DFT results

1. Pb6SeTe5 (space group C2/m): HSE06 cell volume per atom 33.7 Å³/atom
2. SrMgNI (space group P63mc): r2SCAN harmonic mean of the directional hole effective masses 0.547 m_0
3. NbTa2 (space group I4/mmm): MS-PBEl density of states within about 0.2 eV of the Fermi energy 1.385 states/eV per atom, ⟨vF⟩ 4.937 10⁵ m/s
4. SrBaTe2 (space group P4/mmm), at 3 GPa: r2SCAN (remark: without LO-TO splitting) maximum zone-center phonon frequency (no LO-TO splitting) 138 cm^-1
5. CdO (cadmium(II) oxide) (space group I4/m): r2SCAN lowest Γ-point phonon frequency excluding acoustic modes (imaginary reported as negative) 34.14 cm^-1, Tr(κL)/3 at 300 K 3.649 W m-1 K-1, phonon thermal conductivity κph in the plane normal to c at 300 K 3.386 W m-1 K-1, c-axis κ_lat at 300 K 4.176 W m-1 K-1, Tr(κL)/3 at 300 K with zero isotopic mass variance 3.694 W m-1 K-1
6. eta-AuSn4 (space group Ccce): HSE03+SOC cell volume per atom 25.4 Å³/atom [lab value: AuSn4 (Aea2): volume = 24.84 Å³/atom (diffraction)]
7. KN3 (space group R-3m): PBEsol electron band mass 1.09 m_0
8. Zn2TiSe2S2 (space group Fmm2): HISS cell volume per atom 23.5 Å³/atom